Cs<sub>2</sub>TlVSe<sub>4</sub> (I-42m, no. 121), at 1 gigapascals / mBEEF / theoretical band gap: 1.88 eV
gamma-TiAl (P4/mmm) / MS2 / atomic volume: 16.0 Å³/atom
Ga<sub>4</sub>InAl<sub>2</sub>N<sub>7</sub> (R3m, no. 160) / GGA-PBEsol / effective mass of electrons: 0.30 m₀
AlAsO4 (Cmmm) / GGA-PBEsol / transverse acoustic velocity v<sub>T</sub> in polycrystalline form: 5.351 km/s / θ<sub>D</sub> from the mean sound velocity: 847.1 K
Ba2CaWO6 (C2/m), +1% uniaxial strain along [001] / GGA-PBEsol / atomic volume: 14.6 Å³/atom; vs experimental value: unstrained Ba2CaWO6 (I4/m): volume = 14.76 Å³/atom (diffraction)
In2Al2NP3 (Amm2) / HSE / formation energy from the elements: -0.40 eV atom⁻¹
TlSiP (R3m, no. 160) / WC (remark: doubtful: it includes the strain energy of another functional's geometry) / formation energy from the elements: 0.20 eV atom⁻¹
Al6Si5 (R-3c), -0.8% biaxial strain in the (0001) plane / GGA-PBEsol (remark: without LO-TO splitting) / top zone-centre optical mode: 440 cm^-1
antiperovskite Sc<sub>3</sub>BIn / PET-OMAD-S (machine-learned potential) / K<sub>0</sub>: 75 GPa
IrO2 (P42/mnm), -3.6% biaxial strain in the (110) plane, other dimensions held / LAK / electronic density of states near the Fermi level (within about 0.2 eV): 0.433 states/eV per atom
HfTi2V6Mn3 (Immm) / HISS / theoretical band gap: 0.00 eV
LiAlC (F-43m, no. 216) / PET-OMat-S+D3(BJ) (machine-learned potential) / minimum optical phonon frequency ω<sub>min</sub> at the Γ point (imaginary modes negative): 538.2 cm^-1
CsBrF2 (Pnnm) / DFT-LDA / atomic volume: 24.8 Å³/atom
NbCr<sub>2</sub> (I4<sub>1</sub>/amd, no. 141) / HSE / atomic volume: 13.5 Å³/atom; vs experimental value: NbCr2 (Fd-3m): volume = 14.13 Å³/atom (diffraction)
TaAu (P4/nmm, no. 129) / r²SCAN / theoretical density: 17.87 g/cc / average nearest-neighbor distance: 2.828 angstrom / cell length a: 3.418 angstrom / length of lattice vector c: 6.012 angstrom / avg. NN distance at the Ta site (14 neighbors): 3.036 angstrom
HfScIn (P4/nmm, no. 129) / PET-OMat-S (machine-learned potential) / minimum optical phonon frequency ω<sub>min</sub> at the Γ point (imaginary modes negative): 70.78 cm^-1